rutile (TiO$_{2}$) by r2SCAN meta-GGA => computed electronic band gap 2.2 eV; vs measured: band gap = 3.0 eV (rutile, direct)
AlN, (10-10) surface plane, film thickness 5.4 Å by PBEsol+D3(BJ) (remark: doubtful: it includes the strain energy of another functional's geometry) => surface energy γ 2.8 J/m2
WGeSi in No. 12, (100) surface plane, film thickness 8.3 Å by revPBE => mean density of states in a window of roughly ±0.2 eV centred on E$_{F}$ 0.531 states/eV per atom
HfZrSe$_{4}$ in No. 119, neutral hafnium vacancy defect (v$_\text{Hf}$), 30-atom simulation cell, with respect to the elemental phases by MACE-MPA-0 (machine-learned potential) => defect formation enthalpy ΔH$_{f}$ 5.3 eV
InPb, (010)-cut slab, t$_{film}$ ≈ 10 Å, surface ∥ parent {110}_cubic, outermost In → Tl by DFT (PBEsol) => computed electronic band gap 0.0 eV
Hf3TiO8 in C222 by LAK (remark: doubtful: it includes the strain energy of another functional's geometry) => enthalpy of mixing ΔH$_{mix}$ from the I41/amd end members TiO$_{2}$ and HfO$_{2}$ 14.52 meV/atom
Ba$_{2}$LaTaO$_{6}$ in No. 12, (010) surface plane, film thickness 9.2 Å by DFT (PBE) => ionization potential 5.0 eV
InGa$_{3}$Al$_{2}$N$_{6}$ in No. 8, substitutional manganese impurity at the aluminum site (Mn$_\text{Al}$) (site 1 of 2), 16.7% Mn-doped by HSE06 hybrid DFT => computed electronic gap between occupied and empty levels 1.592 eV, net spin magnetisation per cell 4 μ_B, maximum local spin moment 3.345 μ_B
hexagonal close-packed Tl by r2SCAN meta-GGA => mean density of states in a window of roughly ±0.2 eV centred on E$_{F}$ 0.431 states/eV per atom, mean Fermi velocity ⟨v$_{F}$⟩ 10.91 10⁵ m/s
CrPS4 in C2/m by HSE03 => computed electronic band gap 1.8 eV; vs measured: optical gap = 1.4 eV (optical absorption edge)
alpha-SnO in P4/nmm by DFT (PBEsol) => mean density of states in a window of roughly ±0.4 eV centred on E$_{F}$ 0.048 states/eV per atom
Mg3ZnO4 in Pm-3m by DFT (PBE) => average volume per atom 10 Å³/atom